Task: estimate the r2SCAN result for Ga6AlP6As (R3m) (at 2 GPa).
Answer: lattice parameter a 3.850 angstrom, lattice parameter c 66.00 angstrom, calculated density 4.151 g/cm^3 and mean distance to the closest neighbouring atom 2.349 angstrom

Task: estimate the HSE06 result for L12 ScIr3 (Pm-3m).
Answer: mean density of states in a window of roughly ±0.2 eV centred on EF 0.789 states/eV per atom, average electron speed at the Fermi level 4.581 10⁵ m/s, Hill-averaged shear modulus GH 147.0 GPa, Hill-averaged Young's modulus 373.5 GPa, single-crystal elastic constant C11 397.3 GPa and single-crystal elastic constant C12 208.0 GPa

Task: estimate the LC-ωPBE result for Cu2GaVS4 (I-4).
Answer: net magnetic moment μ 0.25 Bohr magnetons per atom

Q: What does PET-OMAD-S (machine-learned potential) give for CaPbTe2 (P4/mmm)?
A: The Hill-averaged shear modulus GH is 21.75 GPa, the Hill-averaged Young's modulus is 55.42 GPa, the single-crystal elastic constant C11 is 69.01 GPa, the single-crystal elastic constant C12 is 42.38 GPa, the single-crystal elastic constant C13 is 10.23 GPa and the single-crystal elastic constant C33 is 103.8 GPa.

Task: estimate the TM result for GaAl4N2P3 (I-4m2) (-0.5% uniaxial strain along [001]).
Answer: calculated energy band gap 0.00 eV

Q: What does MACE-MPA-0 (machine-learned potential) give for K2ScRuO6 (Fm-3m)?
A: The ΔEf is -1.89 eV/atom.

Q: What does PBEsol give for Pd2BiTe (P-6m2)?
A: The bulk modulus B0 is 111 GPa.

Q: What does SevenNet-0 (machine-learned potential) give for K2ZrF4Br2 (I4/mmm) (remark: without LO-TO splitting)?
A: The highest Γ-point phonon frequency is 519 cm⁻¹.

Q: What does r²SCAN+D3(BJ) give for C14H4S12 (P-1) (at 2 GPa)?
A: The mean atomic volume is 13.6 Å³/atom.
As measured, C14H4S12 (P-1) at ambient pressure has a volume of 15.67 Å³/atom (292 K, diffraction).

Q: What does r²SCAN+D3(BJ) give for C12H16Cl4N2O6Pt (P-1) (at 8 GPa) (remark: doubtful)?
A: The hole effective mass (harmonic mean over directions) is 2.006 mₑ.

Q: What does HSE06 give for YNi2Zn (Pmma) (remark: doubtful: it includes the strain energy of another functional's geometry)?
A: The ΔEf is -0.40 eV/atom.

Q: What does PET-OMat-S+D3(BJ) (machine-learned potential) give for Ba2Zn2Se3S (P1)?
A: The mean atomic volume is 34.0 Å³/atom.

Task: estimate the AM05+SOC result for antiperovskite Co4N.
Answer: mean density of states in a window of roughly ±0.2 eV centred on EF 1.359 states/eV per atom, maximum spin magnetic moment on a single atom 1.893 Bohr magnetons and largest absolute orbital contribution to an atom's magnetic moment 0.147 Bohr magnetons
In the lab, Co4N (Pm-3m) shows an ordered moment of 1.48 μB (film, for Co, 300 K, XMCD).

Task: estimate the SevenNet-0 (machine-learned potential) result for Li3AgAl4O8 (R-3m) (remark: doubtful: the cell is unstable against strain in DFT).
Answer: single-crystal elastic constant C11 281.1 GPa, single-crystal elastic constant C12 81.71 GPa, single-crystal elastic constant C13 41.04 GPa, single-crystal elastic constant C33 362.9 GPa and single-crystal elastic constant C44 -6.12 GPa

Q: What does HSE06 give for LaCrCl2F4 (I4/mmm) (spins alternating (001) planes)?
A: The net magnetic moment μ is 0.00 Bohr magnetons per atom.

Task: estimate the AM05 result for LaNiNb2O7F (P4/mmm).
Answer: calculated energy band gap 0.00 eV

Q: What does BEEF-vdW give for PbSi5Ge6 (P3m1) (at 0.5 GPa)?
A: The mean atomic volume is 23.5 Å³/atom.

Q: What does LDA give for Sc2NbB6 (P6/mmm) (remark: doubtful: it includes the strain energy of another functional's geometry)?
A: The ΔEf is -0.97 eV/atom.

Q: What does PBEsol give for Au5Zn (P-62m)?
A: The ΔEf is -0.08 eV/atom.

Task: estimate the r²SCAN+D3(BJ) result for C8H26Al2N4 (P-1) (remark: doubtful: the cell isn't fully relaxed).
Answer: conduction-band effective mass 1.11 mₑ

Q: What does PBEsol give for MgLu2B6 (P6_3/mmc)?
A: The ΔEf is -0.52 eV/atom.

Q: What does rVV10 give for CSe2 (P4_2/mnm)?
A: The mean atomic volume is 29.4 Å³/atom.

Q: What does SCAN give for Ta2MoO8 (Cmm2)?
A: The ΔEf is -2.72 eV/atom.

Q: What does PBEsol+D3 give for ilmenite-type ZnSnO3 (R-3) (-3% uniaxial strain along [0001], other dimensions held)?
A: The conduction-band effective mass is 0.19 mₑ.

Task: estimate the PET-MAD-S 1.6 (machine-learned potential) result for Sc3InGa2Al4Sb10 (C2).
Answer: bulk modulus B0 48 GPa

Task: estimate the PBEsol result for Zr6B3N2 (C2/m) (on the lattice of Zr6C3N2).
Answer: mean density of states in a window of roughly ±0.4 eV centred on EF 0.438 states/eV per atom

Q: What does OFR2 give for Ba2IrO4 (I4/mmm) (+0.8% biaxial strain in the (100) plane)?
A: The mean density of states in a window of roughly ±0.2 eV centred on EF is 0.541 states/eV per atom.

Q: What does r2SCAN give for W2Mn3Co (R-3m) (on the lattice of Nb2Mn3Co)?
A: The reflectance at 589 nm is 62.21 %, the n(589 nm) is 3.202, the absorption index k at 589 nm is 4.029, the n(193 nm) is 0.989 and the absorption index k at 193 nm is 2.559.

Q: What does LAK give for InAlB2P4 (I-42m)?
A: The conduction-band effective mass is 0.52 mₑ.

Q: What does r2SCAN give for CsGeSbI6 (P312)?
A: The single-crystal elastic constant C33 is 9.85 GPa, the single-crystal elastic constant C44 is 4.01 GPa, the polycrystalline Poisson's ratio ν (Hill average) is 0.331, the polycrystalline longitudinal elastic wave velocity vl is 1.938 km s⁻¹, the isotropic aggregate VS is 0.974 km s⁻¹ and the θD^el is 87.89 K.

Q: What does PET-OMAD-S (machine-learned potential) give for In2Pb5 (R-3m)?
A: The single-crystal elastic constant C11 is 39.50 GPa, the single-crystal elastic constant C12 is 42.55 GPa, the single-crystal elastic constant C13 is 30.58 GPa, the single-crystal elastic constant C33 is 64.29 GPa and the single-crystal elastic constant C44 is -1.10 GPa.

Task: estimate the SevenNet-l3i5 (machine-learned potential) result for NbP6O12 (R-3).
Answer: mean atomic volume 19.9 Å³/atom